{"compound": "cubic In3MgO", "space_group": "Pm-3m, no. 221", "system": "on the lattice of MgY3O", "method": "HSE06", "remark": "without LO-TO splitting", "highest-frequency Γ mode without LO–TO splitting [cm^-1]": 127}
{"compound": "CsVS3", "space_group": "C2221", "method": "PET-OMat-S (machine-learned potential)", "remark": "without LO-TO splitting", "highest-frequency Γ mode without LO–TO splitting [cm^-1]": 495}
{"compound": "YRhPtZn", "space_group": "F-43m", "method": "HSE06", "remark": "without LO-TO splitting", "highest-frequency Γ mode without LO–TO splitting [cm^-1]": 200}
{"compound": "tetragonal Al2CdS4", "space_group": "P-42m, no. 111", "system": "on the lattice of MgAl2S4", "method": "PBEsol", "remark": "without LO-TO splitting", "highest-frequency Γ mode without LO–TO splitting [cm^-1]": 476, "lab value": "unstrained Al2CdS4 (I-4): highest zone-centre phonon = 446.9 cm⁻¹ (single crystal, Raman scattering at room temperature)"}